livingstonite HgSb4S8: theory against experiment

Static dielectric constant. Calculations give 87.9 with DFT-PBEsol, 116 with r2SCAN+rVV10, 30.6 with DFT-r2SCAN, 70.1 with revPBE+D3, 71.2 with r2SCAN+D4, 111 with DFT-PBE, 91.7 with PBE+D3, 98.2 with r2SCAN+D3 and 79.5 with DFT (LDA). Experiment gives 27 (livingstonite, single crystal, in the basal plane, 295 K, at microwave frequency, natural crystal, microwave dielectric spectroscopy).

Density. Calculations give 5 g/cm³ with r2SCAN+rVV10. Measurements give 4.88 g/cm³ (livingstonite, synthetic) and 5 g/cm³ (livingstonite).

Electronic dielectric constant. Calculations give 10.2 with r2SCAN+D3, 14.3 with DFT (LDA), 12.9 with PBE+D3, 10.2 with r2SCAN, on the r2SCAN+rVV10 structure, 13.2 with DFT-PBEsol, 13.6 with revPBE+D3, 9.9 with r2SCAN, on the r2SCAN+D4 structure, 6.92 with PBE0, 10.4 with DFT-PBE, 8.83 with DFT-r2SCAN, 10.3 with r2SCAN+rVV10 shifted to the HSE06 gap and 10.3 with r2SCAN+rVV10 with independent particles and HSE06's gap, on the r2SCAN+rVV10 structure. In the lab it is 7 (livingstonite, 295 K).

Volume. Calculations give 23.19 Å³/atom with PBE+D3, 24.06 Å³/atom with r2SCAN+D3, 26.05 Å³/atom with DFT-HSE06, 25.41 Å³/atom with DFT-r2SCAN, 26.44 Å³/atom with PBE0, 24.45 Å³/atom with MS2, 23.99 Å³/atom with rev-vdW-DF2, 24.09 Å³/atom with r2SCAN+rVV10, 22.29 Å³/atom with DFT (LDA), 24.61 Å³/atom with optB88-vdW, 27.56 Å³/atom with BEEF-vdW, 26.33 Å³/atom with r2SCAN0, 23.14 Å³/atom with DFT-PBEsol and 25.78 Å³/atom with DFT-PBE. Experiment gives 24.64 Å³/atom (diffraction), 24.23 Å³/atom (diffraction) and 24.06 Å³/atom (diffraction).

Band gap. Calculations give 0.86 eV with DFT-PBEsol, 0.99 eV with optB88-vdW, 0.93 eV with rev-vdW-DF2, 1.73 eV with DFT-HSE06, 1.48 eV with BEEF-vdW, 1.13 eV with DFT-PBE, 1.48 eV with r2SCAN-L, 0.75 eV with DFT (LDA), 1.73 eV with HSE06, on the r2SCAN+rVV10 structure, 2.91 eV with PBE0, 1.58 eV with LAK, on the r2SCAN+rVV10 structure, 1.50 eV with DFT-r2SCAN, 0.90 eV with vdW-DF-cx and 1.27 eV with SCAN. In the lab it is 1.68 eV and 1.6 eV (295 K, p-type).